Simulation summary

## full-Heusler LuPd2Sn
GGA-PBEsol results
elastic constant C44: 48.68 GPa
Poisson's ratio (Hill average): 0.389
longitudinal speed of sound in a polycrystal: 3.892 km/s
transverse speed of sound in a polycrystal: 1.659 km/s
elastic Debye temperature: 212.4 K
expt.: Debye temperature = 246 K (cubic L21 Heusler, ceramic, calorimetric, relaxation calorimetry)

## CsCl-type MgPd
optB88-vdW results
volume: 15.9 Å³ per atom
expt.: volume = 15.78 Å³/atom (diffraction)

## YGaN2 (P-4m2)
PET-OMat-S+D3(BJ) (machine-learned potential) results
remark: without LO-TO splitting
highest zone-center phonon: 591 cm⁻¹

## YSeH (P-6m2), +2.4% uniaxial strain along [11-20]
GGA-PBEsol results
longitudinal speed of sound in a polycrystal: 5.516 km/s
transverse speed of sound in a polycrystal: 3.424 km/s
elastic Debye temperature: 444.0 K